compound  symmetry  case  functional  remark  result  experimental value
Pb$_4$SSe$_2$Te  No. 10  -  SevenNet-0 (machine-learned potential)  -  ΔE$_f$ -0.51 eV atom⁻¹  -
La$_3$PS$_2$  No. 12  -  r²SCAN  -  volume per atom 26.3 Å³ per atom  -
Ru$_3$Si$_2$  No. 164  -  LDA  -  volume per atom 13.5 Å³ per atom  -
InAlPAs  No. 160  -0.5% equibiaxial strain in (0001)  r²SCAN  -  energy difference ΔE with respect to the unstrained lattice 0.617 meV per atom; average in-plane normal stress (+ tensile, − compressive) -0.803 GPa  -
CdBeSSe  P3m1  -  HISS  -  volume per atom 20.9 Å³ per atom  -
CuGaSeS  No. 9  -  LDA  -  orientationally averaged effective hole mass (harmonic average) 0.223 mₑ; Voigt–Reuss–Hill shear modulus 36.06 GPa; isotropic Young's modulus in the Voigt–Reuss–Hill (VRH) scheme 95.14 GPa; highest phonon frequency at q = 0 for the cell used in the calculation 355.5 1/cm; energy relative to the composition-weighted average of CuGaSe$_2$ and CuGaS$_2$ in their I$\bar{4}$2d forms 3.403 meV per atom; Poisson's ratio (Voigt–Reuss–Hill average) 0.319  -
Cu5AgSi  P4/mmm  on the lattice of Pd5AgSi  PBEsol  -  phonon-limited basal-plane resistivity at 300 K 12.37 μΩ cm; phonon-limited electrical resistivity ρ$_c$ at 300 K 12.80 μΩ cm; total EPC strength λ 0.515; electron MFP at 300 K 7.829 nm  -
NbMnIrNi  No. 47  -  r²SCAN  -  volume per atom 13.8 Å³ per atom  -
Ba$_2$MgF$_6$  No. 139  -  mBJ  -  electron effective mass m* 0.83 mₑ  -
beta-NbNO  -  -  r²SCAN  -  lattice parameter a 4.982 angstrom; unit-cell edge length b 5.039 angstrom; unit cell dimension c 5.196 angstrom; mass density 6.349 g cm⁻³; mean nearest-neighbour distance 2.008 angstrom; β angle of the conventional unit cell 99.71 °  a = 4.97, b = 5.033, c = 5.193 Å (298 K, X-ray diffraction, on the paper's own axes)
Ti$_4$MoAl$_3$  No. 123  -  SevenNet-l3i5 (machine-learned potential)  -  volume per atom 16.1 Å³ per atom  -
Zr$_2$VFe$_3$  No. 166  -  r²SCAN  doubtful  lattice parameter a 5.096 angstrom; unit cell dimension c 12.30 angstrom; mass density 7.221 g cm⁻³; mean nearest-neighbour distance 2.668 angstrom  -
SrZn$_2$PtGe  No. 107  -  SG4  -  volume per atom 19.5 Å³ per atom  -
SnGe9  R3m  -  PBEsol  without LO-TO splitting  highest-frequency Γ mode without LO–TO splitting 279 1/cm  -
NiAs-type PtSn  -  +0.8% equibiaxial strain in (11$\bar{2}$0)  PBEsol  -  lowest optical phonon frequency at Γ (imaginary shown as negative) 75.80 1/cm  -
BiSeO  No. 139  under uniaxial strain of +2% in the [001] direction, other dimensions fixed  r²SCAN0  -  calculated E$_g$^dir 2.079 eV  -
Y$_2$TaNbSe$_8$  No. 5  -  rev-vdW-DF2  doubtful: it includes the strain energy of another functional's geometry  ΔE$_f$ -1.11 eV atom⁻¹  -
MgLaScIn  Imm2  -  r²SCAN  -  volume per atom 26.6 Å³ per atom  -
Cu$_2$ZnSiO$_4$  No. 12  -  BEEF-vdW  doubtful  orientationally averaged effective hole mass (harmonic average) 2.315 mₑ  -
RhAl$_3$  No. 63  -  TPSS  -  electronic density of states near the Fermi level (within about 0.2 eV) 0.258 states/eV per atom; total-energy difference E − E_P63/mmc -25.63 meV per atom  -
ordered AlZr$_{0.5}$Ti$_{0.5}$  No. 99  -  HSE06  -  volume per atom 17.9 Å³ per atom  -
ZrRuAl  P-62m  -  PBEsol  -  incompressibility 164 GPa  -
GeSe$_2$  No. 43  -  DD-r²SCANH  -  calculated band gap 2.55 eV  GeSe2 (amorphous, glass): optical gap 2.24 eV (approximate)
Co2ZnPb  Immm  -  PBEsol  -  electronic density of states near the Fermi level (within about 0.4 eV) 0.775 states/eV per atom; degree of spin polarisation around E$_F$ 0.37 %; highest phonon frequency at q = 0 for the cell used in the calculation 216.1 1/cm; largest atomic spin magnetic moment 0.352 μB  -